Simulation summary

Compound	Space group	System	experimental value	Functional	Remark	Result
RuAl6Si2	P-62m	-	-	HSE	doubtful: it includes the strain energy of another functional's geometry	ΔHf -0.24 eV atom⁻¹
Ba4GeP	P4/mmm	-	-	HSE12s	-	density of states within about 0.4 eV of the Fermi energy 0.490 states/eV per atom
hexagonal Ti₂Al	P-62m	(10-10)-oriented surface, 8.7 Å thin film	-	GGA-PBEsol	-	density of states within about 0.2 eV of the Fermi energy 0.953 states/eV per atom
Ti₄CuZn	-	slab model of the (110) surface, ~10 Å thick, outermost Cu replaced by Au	-	r²SCAN	-	total magnetic moment per atom 0.33 Bohr magnetons per atom
Cs₄RuO₄	-	slab model of the (010) surface, ca. 13 Å thick, in the ordered crystal's own setting	-	HISS	-	largest on-site spin moment 1.208 μ_B
trigonal Y₃AuAl₃Si₂	P31m	neutral vacancy on the gold sublattice (V_Au), 54 atoms/cell	-	r²SCAN	-	mean outward relaxation of the nearest neighbours around the defect -0.137 angstrom; largest host-atom relaxation distance 0.287 angstrom
monoclinic BiSbOS₂	Cm	-	-	SevenNet-0 (machine-learned potential)	-	highest Γ-point phonon frequency of the simulation cell 576.1 1/cm; mixing energy relative to Bi₂OS₂ and Sb₂OS₂ in the C2/m structure -2.875 meV per atom
monoclinic Y₄Se₃STe₂	C2	-	-	GGA-PBEsol	-	B0 43 GPa
cubic CaMn₇O₁₂	-	-	-	r2SCAN+rVV10	not the ground state	density of states within about 0.4 eV of the Fermi energy 0.150 states/eV per atom; spin polarization near EF 99.83 %; largest on-site spin moment 3.557 μ_B
tetragonal BaSr₄Zn	P4/mmm	aluminum on the zinc site (Al_Zn), 1/4 substitution	-	GGA-PBEsol	-	density of states within about 0.4 eV of the Fermi energy 1.224 states/eV per atom
Ti2PtNi2	P4/mbm	-	-	HISS	-	calculated energy gap 0.00 eV
Cd6HgSe7	R3m	neutral Li interstitial, 42-atom cell, from the pure elements	-	r²SCAN	-	defect formation enthalpy ΔHf -0.64 eV
scheelite-type yttrium orthovanadate	-	(1 0 1)-oriented surface, 9.1 Å thin film	-	GGA-PBEsol	-	IP 6.49 eV
orthorhombic Zn₄SSe₂Te	Amm2	aluminum on the zinc site (Al_Zn) (next to 2 Se and 2 Te), 1/16 substitution	-	r²SCAN	-	lattice parameter a 4.072 angstrom; unit cell dimension b 8.112 angstrom; length of lattice vector c 11.47 angstrom; average nearest-neighbor distance at the 4-coordinate dopant site 2.489 angstrom; relative change in volume per atom 1.456 %
tetragonal Hf₂VAuC	P4/mmm	-	-	GGA-PBEsol	-	density of states within about 0.4 eV of the Fermi energy 0.566 states/eV per atom; spin polarization near EF -6.80 %
BaOsCoO6	P312	(11-20) surface, 5.1 Å film	-	HSE	-	surface energy per unit area 0.27 J/m^2
trigonal YCuS₂	P3m1	-	YCuS2 (Pnma): volume = 21.06 Å³/atom (diffraction)	HSE	-	average volume per atom 20.5 Å³ per atom
Y10Sn3As3	P-62m	neutral Sn vacancy, 32-atom cell	-	r²SCAN	-	mean outward relaxation of the nearest neighbours around the defect -0.033 angstrom; largest host-atom relaxation distance 0.102 angstrom
hexagonal NaH₃PNO₃	P6₃	calcium on the sodium site (Ca_Na), 1/6 substitution	-	GGA-PBEsol	-	calculated maximum gap around the Fermi energy 5.081 eV; calculated highest occupied to lowest unoccupied eigenvalue gap 0.000 eV
tetragonal MgLa₂Cu₃Zn₄	P-4m2	neutral copper-on-magnesium antisite defect (Cu_Mg), relative to the pure elements, supercell of 40 atoms	-	SevenNet-0 (machine-learned potential)	-	defect formation enthalpy ΔHf 0.07 eV
tetragonal RbMgP	P4/nmm	-	-	TASK	-	electron effective mass m* 0.42 m_0
orthorhombic YWC₂	Pnma	silicon on the carbon site (Si_C) (next to 2 W), 1/16 substitution	-	PET-OMAD-S (machine-learned potential)	-	substitutional energy 1.78 eV
hexagonal Mo₃VS₆Se₂	P-6m2	tantalum on the molybdenum site (Ta_Mo) (site 2 of 2), 1/9 substitution	-	r²SCAN	doubtful: the moment doesn't fit the electron count, so bands are partly filled on this k-mesh	net magnetic moment of the simulation cell (spin only) 3.142 μ_B; largest on-site spin moment 1.041 μ_B
Li6PO5Cl	F-43m	neutral Cl interstitial, 52-atom cell	-	DFT-LDA	-	net magnetic moment of the simulation cell (spin only) 1 μ_B; largest on-site spin moment 0.356 μ_B
orthorhombic Sc₆NiGa₅	Cmmm	(0 1 0)-oriented surface, 6.9 Å thin film	-	PBEsol+DMFT	-	calculated energy gap 0.00 eV
tetragonal Ir₂AuSi₂	I4/mmm	(1 0 1)-oriented surface, 10.4 Å thin film	-	HISS+SOC	-	calculated energy gap 0.00 eV
cubic CsB₃H₃	Fm-3m	neutral vacancy on the cesium sublattice (V_Cs), 28 atoms/cell	-	WC	-	net magnetic moment of the simulation cell (spin only) 1 μ_B; largest on-site spin moment 0.033 μ_B
TiCoNiCu	Pmmm	Pt substituting for Ni, 1 in 8	-	HSE	-	substitutional energy -0.96 eV
rhombohedral PdSnF₆	R-3m	-	-	r²SCAN	-	calculated energy gap 1.12 eV
ScTi2Co3	P4/mmm	-	-	r²SCAN	-	average volume per atom 14.1 Å³ per atom
tetragonal ZrTaIr₂	P4/mmm	-	-	GGA-PBEsol	-	Debye temperature from elastic constants 285.5 K
tetragonal ZrCuSi₂	P4/nmm	-	-	PET-OMAD-S (machine-learned potential)	-	ΔHf -0.62 eV atom⁻¹